Computed values

With HSE06@PBE, we obtain for the GaAl2N3(11-20) surface in P3m1 (7.8 Å film) an electron affinity of 3.15 eV.

With PBE, we obtain for the columbite titania(100) surface (9.2 Å film) a surface energy of 1.09 J/m2. As measured, TiO2 (rutile, P42/mnm) has a mean surface energy of 2.2 J/m² (surface enthalpy).

With LAK, we obtain for PtS2 in P-3m1 (remark: doubtful: it includes the strain energy of another functional's geometry) a formation energy of -0.42 eV/atom. When it is measured, the formation enthalpy is -108.8 kJ/mol.

With PBE, we obtain for the Mn2AuAl(110) surface in Pmmm (4.5 Å film) a work function of 4.50 eV.

Calculations on a 2D form of ZrSn2S6 in C2/m (1 layer) with HSE06@PBE yield an electron affinity of 5.30 eV.

With LDA, we obtain for the In2AlAs2Sb(100) surface in Imm2 (6.5 Å film) an electron affinity of 4.68 eV.

With r2SCAN, we obtain for a neutral vacant Ru site in RuNbO4 in Cmmm (24-atom cell) a mean outward shift of the defect site's first shell of neighbours of 0.196 Å and a largest shift of a host atom of 0.297 Å.

Calculations on the (110) surface of Sc3Al2N5 in I4/mmm (6.5 Å film) with optB88-vdW yield an ionization potential of 3.67 eV.

With revPBE+D3(BJ), we obtain for the ordered CdS0.25Se0.75(010) surface in Cm (8.5 Å film) an ionization potential of 5.82 eV.

With r2SCAN, we obtain for a 2D form of beta-lead monoxide (2 layers) an ionization potential of 4.91 eV.

With r2SCAN, we obtain for PtTl2 in I4/mcm a density of states within about 0.4 eV of the Fermi level of 0.400 states/eV per atom.

Calculations on WC-type zirconium monosulfide with r2SCAN yield a volume of 17.9 Å³/atom. When ZrS (P4/nmm) is measured, the volume is 19.88 Å³/atom (diffraction).